DFT results

anhydrite (CaSO4) (Cmcm) (+1.6% uniaxial strain along [100]) was studied in PBEsol, where its volume equals 12.8 Å^3/atom. In experiments on unstrained CaSO4 (Cmcm), the volume is 12.76 Å³/atom (diffraction).
BaSr2MgO (P4/mmm) was studied in PBEsol (remark: doubtful: the cell and its end members may not have kept one structure), where its enthalpy of mixing ΔH_mix from the Pm-3m end members Ba3MgO and Sr3MgO equals -1.991 meV per atom.
Within r2SCAN0, hafnon (hafnium orthosilicate) (ε_biax = +2% in the (110) plane) is found to have a volume of 10.8 Å^3/atom. Experimentally, unstrained HfSiO4 (I41/amd) has a volume of 10.73 Å³/atom (diffraction).
Within GLLB-SC, Mg3HgS4 (P-43m) is found to have a hole effective mass (harmonic mean over directions) of 0.642 m0.
PNO2Br6 (C2/m) was studied in HSE06+D3(BJ) (remark: doubtful), where its conduction-band effective mass equals 1.22 m0.
Within MACE-MPA-0 (machine-learned potential), Mn2FeMoO6 (R3) (remark: doubtful: it relaxed to a cell whose proportions differ from the given one's by over 8%) is found to have a Voigt–Reuss–Hill shear modulus of 32.30 GPa, a modulus of elasticity (Hill average) of 88.10 GPa, an elastic stiffness c11 of 177.0 GPa, an elastic stiffness c12 of 99.84 GPa, an elastic stiffness c13 of 65.41 GPa and an elastic stiffness c33 of 162.9 GPa.
Y2ScIn2 (Immm) was studied in HSEsol, where its density of states within about 0.2 eV of the Fermi energy equals 0.767 states/eV per atom.
Ti2PtS3Se3 (P3m1) was studied in HSE06+D3(BJ), where its lowest zone-center optical phonon frequency (negative if imaginary) equals 32.97 1/cm.
FrRb2Ag3As2 (R-3m) (on the lattice of FrRb2Ag3P2) was studied in PBEsol, where its calculated min. direct gap equals 1.078 eV.
Within PBEsol, Ca4Au4AsP3 (Imm2) is found to have a formation energy per atom of -0.92 eV atom⁻¹.
Within r2SCAN, GeSiO4 (Cmmm) (-2% biaxial strain in the (001) plane) is found to have an E_strained − E_unstrained of 11.86 meV per atom and an average in-plane stress (σxx + σyy)/2 (tensile > 0) of -10.96 GPa.
Within rSCAN, TaAu (Pmmn) is found to have a density of states within about 0.2 eV of the Fermi energy of 0.460 states/eV per atom and an average Fermi velocity of 4.457 10⁵ m/s.